DFT results

Calculations on tetragonal Cu2AuPS4 (I-42m) with DFT-PBEsol yield a volume of 17.8 Å3/atom.
With DFT-PBEsol, we obtain for rhombohedral Ga5P3Sb2 (R3m) ((11-20)-plane biaxial strain: +1%) a volume of 23.6 Å3/atom.
Calculations on orthorhombic Hg3CdSe2Te2 (Cmm2) with DFT-PBEsol yield a volume of 31.5 Å3/atom.
Experiment gives EuC2 (C2/c) a volume of 18.70 Å³/atom (298 K, diffraction). With DFT-PBEsol, we obtain for EuC2 (I4/mmm) a volume of 15.5 Å3/atom.
Calculations on monoclinic Ni5V (C2/m) (+0.5% [001] uniaxial strain) with DFT-PBEsol yield a volume of 10.6 Å3/atom.
Experimentally, SnTe (Fm-3m) has a volume of 31.55 Å³/atom (diffraction). Calculations on rhombohedral SnTe (R3m) with mBEEF yield a volume of 31.5 Å3/atom.
With N12, we obtain for trigonal Zn2STe (P3m1) a volume of 23.6 Å3/atom.
Calculations on triclinic Zr2Hf4Mg3N3 (P-1) with PET-OMAD-S (machine-learned potential) yield a volume of 17.0 Å3/atom.
Calculations on tetragonal SnCeMg (I4/mmm) ((100)-plane biaxial strain: +3%) with PET-OMat-S (machine-learned potential) yield a volume of 28.8 Å3/atom.
Calculations on rhombohedral IrLiSe2 (R-3m) ((11-20)-plane biaxial strain: -3%) with DFT-r2SCAN yield a volume of 17.9 Å3/atom.
With PET-OMAD-S (machine-learned potential), we obtain for rhombohedral Ga2InScN4 (R-3m) ((0001)-plane biaxial strain: -2.4%) a volume of 10.2 Å3/atom.
Calculations on tetragonal RuCuCaGe2 (I-4m2) with DFT (LDA) yield a volume of 16.8 Å3/atom.
With HSE06+D3(BJ), we obtain for monoclinic Bi2Sb2S2Te3Se (Cm) a volume of 28.0 Å3/atom.
Calculations on ε-FeSi (P2_13) with MS-B86bl yield a volume of 10.8 Å3/atom.
Calculations on orthorhombic Al3InSb2Bi2 (Fmm2) with DFT-r2SCAN yield a volume of 32.1 Å3/atom.
Calculations on cubic Al2RhRu (Fm-3m) with PET-OMAD-S (machine-learned potential) yield a volume of 13.1 Å3/atom.